DFT results

DFT-r2SCAN gives BaCu₂O₂ in I4₁/amd a volume of 16 Å³ per atom. Measurements on it find a volume of 16.48 Å³/atom (diffraction).